When Ni2PI(010) (Cm, no. 8) (d_slab = 5.6 Å) is calculated with LDA, the electron work function is 5.03 eV.

When LaYNb2O8 (C2, no. 5) is calculated with PBEsol, the polycrystalline longitudinal sound velocity is 6.143 km/s, the aggregate shear-wave velocity VS is 3.200 km/s and the Debye temperature from elastic wave velocities is 455.5 K.

We ran PBEsol on WMo2(001) (Fmmm, no. 69) (d_slab = 6.7 Å) and found that its electron work function is 4.72 eV.

We ran PBEsol on a (110) film of CuSe (about 8 Å thick) and found that its length of lattice vector a is 3.819 Å, its lattice parameter b is 5.400 Å, its nearest-neighbor distance averaged over all atoms is 2.288 Å and its vertical distance between the top and bottom atoms is 6.126 Å.

When an ultrathin sheet of indium monotelluride (P63/mmc, no. 194) (thickness of 2 layers) is calculated with HSE06@PBE, the computed E_gap is 1.59 eV. Experimentally, InTe (P63/mmc) has a band gap of 2.1 eV (film, 1 layer, scanning tunnelling spectroscopy).

We ran PBEsol on the (11-20) surface of SnGe4C (P3m1) (5.8 Å film) and found that its density of states within about 0.2 eV of the Fermi energy is 0.219 states/eV per atom.

When the (001) surface of FeB-type HfSi (Pnma) (10.5 Å film) is calculated with PBE+SOC, the electron work function is 4.05 eV.

When the (11-20) surface of AuNiPdSn (P3m1) (4.0 Å film) is calculated with PBEsol, the nearest-neighbor distance averaged over all atoms is 2.510 Å, the film thickness (nucleus to nucleus) is 2.496 Å and the shortest nearest-neighbor distance is 2.496 Å.

We ran r²SCAN on MoWPt4NiSi5 (Pm, no. 6) and found that its V/N is 14.7 Å3/atom.

When substitutional mercury on the scandium site in ordered Sc0.25In0.75N (Pm-3m, no. 221) (1/4 substitution) is calculated with PBEsol, the length of lattice vector a is 4.625 Å, the ⟨dNN⟩ (dopant site, 6-fold coordination) is 2.422 Å and the change in cell volume per atom is 1.369 %.

We ran HSE06@PBE on chalcopyrite NaPN2 (I-42d) and found that its computed E_gap is 6.16 eV.

When the (110) surface of TiNbRu2 (Fm-3m) (4.4 Å film) is calculated with r²SCAN, the electron work function is 4.32 eV.